Calculated properties

Compound	Space group	Case	Method	Atomic volume [Å3/atom]	expt.
KSbTe2	#15	-	r²SCANh	40.9	-
NiRuOF6	#8	-	r²SCAN+U	13.9	-
Na2PdTe2	#71	-	r²SCAN	27.4	-
CsBeF3	#62	-	GGA-PBE	19.7	volume = 18.54 Å³/atom (diffraction)
LiCu3HfS4	#160	-	r²SCAN+rVV10	16.5	-
Ti3P	#62	-	r²SCAN	15.5	-
rock-salt tantalum carbide	#225	-	r²SCAN+rVV10	11.1	volume = 11.04 Å³/atom (diffraction)
Ra2SnBr3Cl3	#19	-	HSEsol	31.6	-
MoTc2Al2Ge4	#107	-	r²SCAN	14.4	-
ZrCo3BeB	#191	no spin	r²SCAN	10.7	-
YRh2B	#180	-	r²SCAN	15.4	-
Mo3Te3Se	#148	-	r²SCAN+rVV10	24.8	-